Simulation summary

According to GGA-PBE, BaSrTi2O6 (P4/mmm) (+1.5% biaxial strain in the (001) plane) (remark: doubtful) has a direction-averaged hole mass mh (harmonic mean) of 1.192 m_e.

At the GGA-PBE level, cubic SrTiO3 (Pm-3m) shows a CBM effective mass of 0.59 m_e. Experiment gives SrTiO3 (Pm-3m) an electron mass of 1.8 mₑ (roughly, a density-of-states mass, at light doping, below 9 K, from the electronic specific heat, on Nb-doped single crystals).